First-principles data

| Formula | Symmetry | System | measured | Theory | Remark | Result |
|---|---|---|---|---|---|---|
| GePbCSn | P3m1, #156 | - | - | DFT-r2SCAN | - | density of electronic states g(E) within roughly 0.2 eV on either side of the Fermi level 0.481 states/eV per atom; mean carrier speed at the Fermi energy 6.863 10⁵ m/s |
| Co2OS | P-6m2 | at 5 GPa | - | DFT-PBEsol | doubtful | density of electronic states g(E) within roughly 0.2 eV on either side of the Fermi level 0.585 states/eV per atom |
| Sn2NbTl | P63mc, #186 | - | - | DFT-PBE | - | density of electronic states g(E) within roughly 0.2 eV on either side of the Fermi level 0.569 states/eV per atom |
| ZrTaTe4 | P2/m, #10 | in the TaPtTe4 lattice | - | PBE+D3(BJ) | - | density of electronic states g(E) within roughly 0.2 eV on either side of the Fermi level 0.628 states/eV per atom |
| HfCr2N3 | I4/mmm | - | - | WC | - | density of electronic states g(E) within roughly 0.2 eV on either side of the Fermi level 0.427 states/eV per atom; spin polarisation near the Fermi level 32.12 %; largest atomic spin magnetic moment 2.446 Bohr magnetons |
| LiCs2AsI6 | P4/mmm, #123 | +1% isotropic strain within the (001) plane | - | PBE+D3(BJ) | - | density of electronic states g(E) within roughly 0.2 eV on either side of the Fermi level 0.369 states/eV per atom |
| Ti3Nb2C2N3 | Imm2 | -2.25% biaxial strain in the (001) plane | - | DFT-r2SCAN | - | density of electronic states g(E) within roughly 0.2 eV on either side of the Fermi level 0.391 states/eV per atom; strain energy per atom 19.92 meV/atom; average in-plane stress (σxx + σyy)/2 (tensile > 0) -13.90 GPa |
| TaHfC2 | P4/mmm, #123 | - | TaHfC2 (alloy, Fm-3m): Young's modulus = 523.8 GPa | AM05 | - | density of electronic states g(E) within roughly 0.2 eV on either side of the Fermi level 0.266 states/eV per atom; mean carrier speed at the Fermi energy 8.034 10⁵ m/s; Voigt–Reuss–Hill shear modulus 225.6 GPa; Young's modulus (Voigt–Reuss–Hill average) 541.9 GPa; elastic constant C11 582.5 GPa; elastic constant C12 207.3 GPa |
| Al7Ga | Cmmm, #65 | -3% uniaxial deformation along [010] | - | DFT-PBEsol | - | density of electronic states g(E) within roughly 0.2 eV on either side of the Fermi level 0.409 states/eV per atom |
| Mo3W4 | Fmm2, #42 | -2% uniaxial deformation along [010] | - | rSCAN | - | density of electronic states g(E) within roughly 0.2 eV on either side of the Fermi level 0.468 states/eV per atom; strain energy per atom 7.877 meV/atom; tension-positive uniaxial stress -7.630 GPa |
| NbTiHf2N4 | Pmmm, #47 | +1% isotropic strain within the (100) plane | - | PW91 | - | density of electronic states g(E) within roughly 0.2 eV on either side of the Fermi level 0.399 states/eV per atom |
| Hf3Mo2N5 | Immm | on the lattice of Hf3Ti2N5 | - | PW91 | - | density of electronic states g(E) within roughly 0.2 eV on either side of the Fermi level 0.436 states/eV per atom |
| MgPtY | P-62m, #189 | - | - | DFT (LDA) | - | density of electronic states g(E) within roughly 0.2 eV on either side of the Fermi level 0.751 states/eV per atom |
| Bi5Hf3La | P-62m, #189 | 3 GPa | - | DFT-PBE | - | density of electronic states g(E) within roughly 0.2 eV on either side of the Fermi level 0.489 states/eV per atom |
| Li4Mg2PbSn | R-3m | - | - | DFT-PBEsol | - | density of electronic states g(E) within roughly 0.2 eV on either side of the Fermi level 0.230 states/eV per atom |
| PbLi2NAs | P4/mmm, #123 | (001) in-plane biaxial strain of +1%, no out-of-plane cell relaxation | - | optB88-vdW | - | density of electronic states g(E) within roughly 0.2 eV on either side of the Fermi level 0.673 states/eV per atom; strain energy per atom 1.639 meV/atom; average in-plane stress (σxx + σyy)/2 (tensile > 0) 1.455 GPa |
| AlOs2Ta | Fm-3m, #225 | in the VOs2Al lattice | - | DFT (LDA) | - | density of electronic states g(E) within roughly 0.2 eV on either side of the Fermi level 0.075 states/eV per atom |
| NiAs-type PbPt | - | - | - | WC | - | density of electronic states g(E) within roughly 0.2 eV on either side of the Fermi level 0.526 states/eV per atom |
| BiSnCuPd | P3m1, #156 | in the AuCuSnBi lattice | - | LAK | - | density of electronic states g(E) within roughly 0.2 eV on either side of the Fermi level 0.393 states/eV per atom |
| Pd4SiGe | P-6m2, #187 | 9 GPa | - | DFT-PBE | - | density of electronic states g(E) within roughly 0.2 eV on either side of the Fermi level 0.447 states/eV per atom |
| CdAg7 | Cmmm, #65 | - | - | revPBE | - | density of electronic states g(E) within roughly 0.2 eV on either side of the Fermi level 0.267 states/eV per atom |
| NiIrGeSi | Pmc21, #26 | +3.6% uniaxial deformation along [001], cell otherwise fixed | - | DFT (LDA) | - | density of electronic states g(E) within roughly 0.2 eV on either side of the Fermi level 0.357 states/eV per atom; tension-positive uniaxial stress 11.60 GPa |
| NiSi2 | Fm-3m | -1.6% biaxial strain in the (110) plane | - | DFT-r2SCAN | - | density of electronic states g(E) within roughly 0.2 eV on either side of the Fermi level 0.264 states/eV per atom; mean carrier speed at the Fermi energy 6.482 10⁵ m/s |
| RuIrNi | P3m1 | - | - | DFT-PBEsol | - | density of electronic states g(E) within roughly 0.2 eV on either side of the Fermi level 1.413 states/eV per atom; mean carrier speed at the Fermi energy 3.570 10⁵ m/s |